Compound  Space group  Case  Theory  Remark  Cell volume per atom [Å^3/atom]  measured
Ag2GeTe2S  Cmc21  at 1 GPa  PET-OMat-S+D3(BJ) (machine-learned potential)  -  27  -
CuScOTe  P4/nmm  -  PET-OMat-S (machine-learned potential)  -  17  -
Cd4Mg2S3Se3  P3m1  4.5 GPa  PBEsol+D3  -  23  -
Pb2Sn2HgSe5  Cm  -  PET-MAD-S 1.6 (machine-learned potential)  -  29  -
Cu2AgMg  I-4m2  -  DFT (PBEsol)  -  14  -
CuAu-ordered copper indium ditelluride  P-4m2  -  DFT (r2SCAN)  -  30  CuInTe2 (I-42d): volume 29.33 Å³/atom (diffraction)
Ir6MoZr  P4/mmm  -  DFT (PBEsol)  -  15  -
CuMoTi2  P4/mmm  -  DFT (r2SCAN)  -  15  -
AlV3  P4/mmm  (100) plane strained biaxially by -2.4%  WC  -  13  -
Mg3SiO  Pm-3m  -  r²SCAN0  -  14  -
TeBr3  Cm  2 GPa  r²SCAN+D3(BJ)  -  31  -
AlAg5  P4/mmm  -  DFT (PBEsol)  -  16  -
AgPtY2  P4/mmm  -  SCAN  -  22  -
AgHf  P4/nmm  -  PET-OMAD-S (machine-learned potential)  -  19  -
1T-titanium(IV) telluride  -  -  vdW-DF2  -  31  volume 26.76 Å³/atom (diffraction)
monoclinic gallium sesquisulfide  Cc  -  BEEF-vdW  -  23  volume 21.34 Å³/atom (294 K, diffraction)
Ga3RuMg2  R-3m  -  r²SCAN+D3(BJ)+SOC  -  16  -
Ni7Ge  Fm-3m  -  r²SCAN+rVV10  -  11  -
CaPdGa2Si  I4mm  -  hybrid DFT (HSE06)  -  19  -
Cd4MgTe2Se3  P1  -  DFT (PBEsol)  -  30  -
AlZr2SiGe  Imm2  -  hybrid DFT (HSE06)  -  18  -
Hf3SSe4Te  P3m1  ε_[11-20] = +0.5%, uniaxial  HSE06+D3(BJ)  -  24  -
Zr2SrBaO6  P-6m2  -  MACE-MPA-0 (machine-learned potential)  -  16  -
MnGe4SSe4  R3m  -  DFT (PBEsol)  not the ground state  21  -
titanium monosilicide  Cmcm  -  hybrid DFT (HSE06)  -  15  -
NaClF2  P63/mmc  -  TM  -  16  -
scheelite-type barium molybdate(VI)  I41/a  -  vdW-DF-C09  -  16  volume 16.67 Å³/atom (298 K, diffraction)
B6P2AsSb3  P3m1  -0.8% biaxial strain in the (10-10) plane  PET-MAD-S 1.6 (machine-learned potential)  -  15  -
PdBaSi3  I4mm  -  DFT (PBEsol)  -  19  -
GaYCu2S4  I-4  -  DFT-LDA  -  20  -
CuPt8  I4/mmm  -  r²SCAN+D3(BJ)-ATM+SOC  -  15  -
RbCsGeBr4  I4mm  (110) plane strained biaxially by -2%  DFT (r2SCAN)  -  37  -